* InOF in Fddd, -0.75% biaxial strain in the (010) plane: DFT (PBE) calculated E_g^dir 1.472 eV
* Cs4GaNbBr12 in R-3m: HSE06@PBE calculated E_g^dir 1.827 eV
* HfSSe in C2/m: GW (G0W0 from PBE) calculated E_g^dir 1.138 eV
* CSi7 in I-42m: GFN1-xTB (tight binding) calculated E_g^dir 0.566 eV
* Na2SrGeI6 in P4/mmm, under 1.5 GPa: HSEsol calculated E_g^dir 1.524 eV
* ordered ZnS0.5Se0.5 in P6_3mc, (0001) plane strained biaxially by +2%: DFT (PBE) calculated E_g^dir 1.314 eV
* ScSbSe3 in R3m: DFT (PBEsol) calculated E_g^dir 0.753 eV
* SiO2 in P6222, +2.4% biaxial strain in the (0001) plane: HSE06@PBE calculated E_g^dir 7.700 eV [expt.: unstrained SiO2 (P42/mnm): optical gap = 8.75 eV (single crystal, 290 K, optical absorption threshold)]
* Li6BiAsO8 in P2: HSE06@PBE calculated E_g^dir 3.637 eV
* ordered WS1.25Se0.75 in P3m1: PBE+D3(BJ) calculated E_g^dir 0.775 eV
* YSeH in P-6m2, -2.4% uniaxial strain along [11-20]: HSE06@PBE calculated E_g^dir 2.715 eV
* ScPO4 in P3121, at 15 GPa: HSE06 hybrid DFT calculated E_g^dir 5.658 eV